Computed values

TiTaAl₂ intermetallic (P4/mmm) | PET-OMAD-S (machine-learned potential) | Voigt–Reuss–Hill shear modulus: 67.75 GPa | E_VRH: 173.2 GPa | elastic stiffness coefficient c11: 253.2 GPa | elastic stiffness coefficient c12: 51.00 GPa | elastic stiffness coefficient c13: 89.79 GPa | elastic stiffness coefficient c33: 204.9 GPa
magnesium silver antimonide MgAgSb (F-43m) | PET-OMAD-S (machine-learned potential) | Voigt–Reuss–Hill shear modulus: 15.27 GPa | E_VRH: 42.32 GPa | elastic stiffness coefficient c11: 69.17 GPa | elastic stiffness coefficient c12: 58.21 GPa | elastic stiffness coefficient c44: 29.38 GPa | highest Γ-point phonon frequency of the simulation cell: 194.4 cm^-1; vs experimental value: MgAgSb (I-4c2): Young's modulus 55 GPa (polycrystal, nanostructure, indentation)
calcite-type AlBO₃ | PET-OMAD-S (machine-learned potential) | Voigt–Reuss–Hill shear modulus: 133.2 GPa | E_VRH: 328.3 GPa | elastic stiffness coefficient c11: 493.2 GPa | elastic stiffness coefficient c12: 143.2 GPa | elastic stiffness coefficient c13: 85.54 GPa | elastic stiffness coefficient c33: 295.3 GPa
cadmium zinc sulfide CdZn₃S₄ (Cm) | PET-OMAD-S (machine-learned potential) | Voigt–Reuss–Hill shear modulus: 28.08 GPa | E_VRH: 74.43 GPa | isotropic Poisson ratio (VRH): 0.325 | polycrystalline longitudinal sound velocity: 4.954 km s⁻¹ | polycrystalline transverse sound velocity: 2.522 km s⁻¹ | elastic-constant Debye temperature T_D: 307.3 K
GaScN2 (R-3m), on the lattice of GaAlN2 | PET-MAD-S 1.6 (machine-learned potential) | Voigt–Reuss–Hill shear modulus: 226.7 GPa | E_VRH: 580.0 GPa | elastic stiffness coefficient c11: 749.5 GPa | elastic stiffness coefficient c12: 293.5 GPa | elastic stiffness coefficient c13: 284.9 GPa | elastic stiffness coefficient c33: 720.9 GPa
magnesium cadmium selenide MgCdSe₂ (P-4m2) | LDA | Voigt–Reuss–Hill shear modulus: 15.06 GPa | E_VRH: 41.35 GPa | elastic stiffness coefficient c11: 80.75 GPa | elastic stiffness coefficient c12: 36.32 GPa | elastic stiffness coefficient c13: 48.06 GPa
AgRh3 (Pm-3m) | PET-OMAD-S (machine-learned potential) | Voigt–Reuss–Hill shear modulus: 98.81 GPa | E_VRH: 259.4 GPa | highest Γ-point phonon frequency of the simulation cell: 231.9 cm^-1 | mixing enthalpy (reference states: Rh and Ag, both in space group Fm-3m): 303.1 meV atom⁻¹ | isotropic Poisson ratio (VRH): 0.313 | polycrystalline longitudinal sound velocity: 5.452 km s⁻¹
face-centered cubic Ba | PET-OMAD-S (machine-learned potential) | Voigt–Reuss–Hill shear modulus: 5.06 GPa | E_VRH: 12.12 GPa | elastic stiffness coefficient c11: 9.10 GPa | elastic stiffness coefficient c12: 5.49 GPa | elastic stiffness coefficient c44: 9.76 GPa | isotropic Poisson ratio (VRH): 0.198; vs experimental value: Ba (Im-3m): shear modulus 5 GPa; Ba (bcc, Im-3m): Young's modulus 12.7 GPa, Poisson's ratio 0.28 (polycrystal, derived from measured elastic moduli)